First-principles data

hybrid DFT (HSE06) predicts that HfNbSi4C6 [Cm] (remark: doubtful: it includes the strain energy of another functional's geometry) has a ΔEf of -0.01 eV/atom.
hybrid DFT (HSE06) predicts that Co2 Pt3 [Cmmm] has a ΔEf of -0.30 eV/atom.
DFT (PBEsol) gives Ge2 Hf1 Sn1 [Pmc21] an average volume per atom of 23.3 Å3/atom.
hybrid DFT (HSE06) gives Ge1 I6 Mn2 [P-31m] a net magnetic moment μ of 1.11 Bohr magnetons per atom.
HISS gives Ge1 Ir3 [Pm-3m] (at the lattice parameters of Ni3Ge) a density of states within about 0.2 eV of the Fermi energy of 0.632 states/eV per atom, a mean Fermi speed of 3.456 10⁵ m/s, an arithmetic mean of the Voigt and Reuss shear moduli of 298.0 GPa, a polycrystalline Young's modulus (Hill) of 813.0 GPa, a c11 of 1190 GPa and a c12 of 901.6 GPa.
SCAN gives Cu1 Ge1 La1 [P-6m2] (under biaxial strain of -0.75% in the (0001) plane) a density of states within about 0.2 eV of the Fermi energy of 0.675 states/eV per atom, a mean Fermi speed of 2.497 10⁵ m/s, an elastic strain energy of 2.522 meV per atom and a mean in-plane stress (negative in compression) of -1.651 GPa.
DFT (PBEsol) gives Sr2LuIn3O8 [R-3m] a static relative permittivity of 11.1.
TASK gives Ag1 Cu2 Se4 V1 [P-42m] a reciprocal of the direction-averaged inverse hole effective mass of 0.653 m₀.
DFT (PBEsol) predicts that H1 Ho1 Te1 [P-6m2] (remark: not the ground state) has a density of 8.773 g/cc, a mean nearest-neighbor separation of 2.533 Å, a unit cell dimension a of 3.913 Å, a lattice constant c of 4.189 Å and a mean bond length between the Te site and its 12 nearest neighbours of 3.081 Å. In the lab, it shows a = 3.981 Å.
PET-MAD-S 1.6 (machine-learned potential) predicts that Cs1 H1 Sn1 [P21/m] has an arithmetic mean of the Voigt and Reuss shear moduli of 7.73 GPa, a polycrystalline Young's modulus (Hill) of 19.00 GPa, a Hill-averaged Poisson ratio of 0.229, a longitudinal sound velocity vl (polycrystalline) of 2.322 km s⁻¹, a vt (polycrystal) of 1.376 km s⁻¹ and a ΘD (elastic) of 139.7 K.
r²SCAN+rVV10 predicts that Ag4 F2 Se1 [I4/mmm] has a computed lowest direct band-gap energy E_dir of 2.210 eV.
DFT (PBEsol) gives C3 Ge4 Si5 [P3m1] (ε_biax = +1.6% in the (0001) plane, all other strains zero) a density of states within about 0.4 eV of the Fermi energy of 0.143 states/eV per atom, an elastic strain energy of 4.916 meV per atom and a mean in-plane stress (negative in compression) of 3.298 GPa.
DFT (LDA) gives Cu2ZnSnS4 [Pmn21] (remark: doubtful: the gap is so narrow that the bands may be crossed or inverted) a computed bandgap of 0.11 eV.
DFT (PBEsol) gives Au6 In1 Sb1 [I4/mmm] (remark: without LO-TO splitting) a highest phonon wavenumber at q = 0 (without LO–TO splitting) of 158 cm^-1.
MACE-MPA-0 (machine-learned potential) gives WTiSn2Se8 [C2/m] (-0.5% biaxial strain in the (001) plane) an average volume per atom of 25.7 Å3/atom.
DFT (PBEsol) predicts that As1 Ga5 P2 Sb2 [I-4m2] has a computed lowest direct band-gap energy E_dir of 0.268 eV.